Computed values

DyCo(CN)6·4H2O [Cmcm, no. 63] / r²SCAN+rVV10 (remark: 4f levels left out) / hydrostatic pressure coefficient of the energy gap: 57.2 meV/GPa / computed bandgap volume deformation potential α_V: -2.48 eV / computed change in the smallest direct energy gap per unit volumetric strain: -2.87 eV / K: 43.4 GPa
Mg4(CN2)N2 [Pnma] / r2SCAN / hydrostatic pressure coefficient of the energy gap: 29.8 meV/GPa / computed bandgap volume deformation potential α_V: -3.11 eV / computed change in the smallest direct energy gap per unit volumetric strain: -3.11 eV / K: 104 GPa
NiTeO4 [Imma, no. 74] / r²SCAN+U / hydrostatic pressure coefficient of the energy gap: -7.5 meV/GPa / computed bandgap volume deformation potential α_V: 0.59 eV / computed change in the smallest direct energy gap per unit volumetric strain: 0.59 eV / volume dependence of the magnetic moment, ∂ln m/∂ln V: -0.03 / K: 78.4 GPa
Zn2SnSiN4 [I-4, no. 82] / r2SCAN / hydrostatic pressure coefficient of the energy gap: 27.5 meV/GPa / computed bandgap volume deformation potential α_V: -4.96 eV / computed change in the smallest direct energy gap per unit volumetric strain: -4.36 eV / K: 180 GPa
AgAuGa2Te4 [I-4] / r²SCAN+rVV10 / hydrostatic pressure coefficient of the energy gap: 74.8 meV/GPa / computed bandgap volume deformation potential α_V: -3.99 eV / computed change in the smallest direct energy gap per unit volumetric strain: -3.99 eV / K: 53.3 GPa
Sr2VO4 [Pna21] / r²SCAN+U / hydrostatic pressure coefficient of the energy gap: 0.9 meV/GPa / computed bandgap volume deformation potential α_V: -0.07 eV / computed change in the smallest direct energy gap per unit volumetric strain: -0.10 eV / volume dependence of the magnetic moment, ∂ln m/∂ln V: 0.04 / K: 75.0 GPa; vs expt.: Sr2VO4 (I4/mmm): bulk modulus = 135 GPa (powder, Vinet fit)
K2PtH6 [Fm-3m, no. 225] / r2SCAN / hydrostatic pressure coefficient of the energy gap: -52.1 meV/GPa / computed bandgap volume deformation potential α_V: 0.95 eV / computed change in the smallest direct energy gap per unit volumetric strain: 0.91 eV / K: 18.3 GPa
Zr6BCl14 [Cmce, no. 64] / r2SCAN / hydrostatic pressure coefficient of the energy gap: -39.3 meV/GPa / computed bandgap volume deformation potential α_V: 0.94 eV / computed change in the smallest direct energy gap per unit volumetric strain: 0.94 eV / volume dependence of the magnetic moment, ∂ln m/∂ln V: 0.12 / K: 24.0 GPa